Simulation summary

3R-molybdenum disulfide by DFT-LDA → mean atomic volume 16.8 A^3/atom [measured: volume 17.68 Å³/atom (diffraction)]